Calculated properties

Experiment gives unstrained MoAl5 (P6322) a volume of 15.43 Å³/atom (diffraction).
Task: estimate the r2SCAN result for MoAl5 (P6322) (+1% uniaxial strain along [0001]).
Answer: volume per atom 15 A^3/atom